crystal & symmetry & case & functional & remark & result & measured \\
\hline
ferroelectric LiTaO3 & R3c & - & DFT (PBE) & - & volume 10.9 Å³/atom & volume = 10.57 Å³/atom (293 K, diffraction) \\
RbO$_4$I & No. 216 & at 1.5 GPa & PBE0 & - & calculated smallest direct gap 4.485 eV & - \\
ordered MoS$_{0.5}$Se$_{1.5}$ & - & two-dimensional crystal & r2SCAN meta-GGA & doubtful & electron affinity 3.78 eV & - \\
FePt2Ni & P2/m & - & WC & - & net moment 1.07 μB/atom & - \\
rock salt indium(III) arsenide & - & - & DFT-LDA & - & volume 22.2 Å³/atom & InAs (F-43m): volume = 27.79 Å³/atom (diffraction) \\
ordered HgSe$_{0.5}$Te$_{0.5}$ & No. 115 & +3.6% shear strain between [110] and [001] & DFT (PBE) & - & lowest optical phonon at the zone centre (negative if imaginary) 17.52 cm⁻¹ & - \\
Sc2CuS3Se & P-6m2 & -1.5% uniaxial strain along [11-20] & PBE+D3(BJ) & - & net moment 0.05 μB/atom & - \\
WMoS4 & P-3m1 & - & rev-vdW-DF2 & - & volume 17.9 Å³/atom & - \\
SnMo$_3$Te$_8$ & - & two-dimensional crystal, +1.2% biaxial strain in its plane & PBE+D3(BJ) & - & mean distance to the nearest neighbour 2.782 Å; height between the outermost atoms 11.16 Å; shortest distance from Sn to its first shell of neighbours 2.908 Å; longest distance from Sn to its first shell of neighbours 3.545 Å & - \\
CrCuSrF$_6$ & No. 163 & - & r2SCAN meta-GGA & - & calculated gap between filled and empty bands at the mesh's k-points, which can be wider than the band gap (0 if under 0.1 eV) 0.56 eV & - \\
SnTi$_2$MnO$_6$ & No. 146 & - & CHGNet 0.3.0 (machine-learned potential) & without LO-TO splitting & top optical phonon 683 cm-1 & - \\
BiLi$_2$SbO$_6$ & No. 146 & -1.6% biaxial strain in the (0001) plane & DFT (PBEsol) & - & lattice constant a 5.266 Å; lattice constant c 14.49 Å; density 6.305 g/cm³; mean distance to the nearest neighbour 2.021 Å; shortest distance from O to its first shell of neighbours 1.978 Å; longest distance from O to its first shell of neighbours 2.332 Å & - \\
Ag5AuSn2 & Amm2 & - & PET-OMat-S (machine-learned potential) & - & shear modulus (Hill average) 16.78 GPa; Young's modulus (Hill average) 47.01 GPa & - \\
HfMoO5 & C2 & at 4 GPa & PET-MAD-S 1.6 (machine-learned potential) & - & volume 11.9 Å³/atom & - \\
In$_4$Ni$_2$Pt$_2$Lu & No. 194 & - & DFT (PBE) & - & largest spin moment on one atom 0.000 μB & - \\
WP & Fm-3m & - & DFT (PBE) & - & energy of formation 0.39 eV/atom & - \\
zirconium dioxide & No. 225 & on the lattice of CeO2 & DFT (PBEsol) & - & lowest optical phonon at the zone centre (negative if imaginary) -145.6 cm⁻¹ & - \\
B2 NiSi & Pm-3m & - & DFT (PBEsol) & - & density of states within about 0.2 eV of the Fermi level 0.311 states/eV per atom; mean Fermi velocity 6.869 10⁵ m/s & - \\
Zn$_7$S$_4$Se$_3$ & No. 160 & R3m order with 29% unlike pairs & PET-MAD-S 1.6 (machine-learned potential) & without LO-TO splitting & top optical phonon 334 cm-1 & - \\
AlB$_5$N$_6$ & No. 155 & +1.6% uniaxial strain along [11-20] & PBE+D3(BJ) & - & hole mass (harmonic mean over directions) 1.032 m_e; energy relative to the unstrained cell 4.865 meV/atom; uniaxial stress, positive in tension 10.42 GPa & - \\
CoTiSi & No. 189 & -1.5% uniaxial strain along [0001] & DFT (PBEsol) & - & lattice constant a 5.996 Å; lattice constant c 3.629 Å; density 5.946 g/cm³; mean distance to the nearest neighbour 2.394 Å; shortest distance from Si to its first shell of neighbours 2.318 Å; longest distance from Si to its first shell of neighbours 2.584 Å & - \\
K₄ZnP₂ & R3̄m & +1% equibiaxial strain in (0001) & r2SCAN meta-GGA & without LO-TO splitting & top optical phonon 418 cm-1 & unstrained K4ZnP2 (R-3m): highest zone-centre phonon = 415 cm⁻¹ (powder, far-infrared absorption) \\
AuNi & No. 12 & -1% biaxial strain in the (100) plane & DFT (PBE) & - & density of states within about 0.2 eV of the Fermi level 1.214 states/eV per atom; spin polarisation near the Fermi level -65.64 %; largest spin moment on one atom 0.487 μB; energy relative to the unstrained cell 2.617 meV/atom; mean in-plane stress, positive in tension -3.167 GPa & - \\
germanium monotelluride & No. 186 & - & DFT-LDA & - & energy of formation 0.10 eV/atom & GeTe (R3m): formation enthalpy = -49.5 kJ/mol (powder, 298 K) \\